FePO4·H2O (space group C2/c, no. 15); r²SCAN+U; elastic modulus c44: 43.6 GPa; elastic modulus c55: 64.3 GPa; elastic modulus c66: 44.2 GPa; elastic modulus c15: -39.6 GPa; elastic modulus c25: -15.7 GPa; elastic modulus c35: -17.9 GPa
radtkeite Hg3S2ICl; r²SCAN+rVV10; volume per atom: 28.2 Å3/atom [observed: volume 27.56 Å³/atom (diffraction)]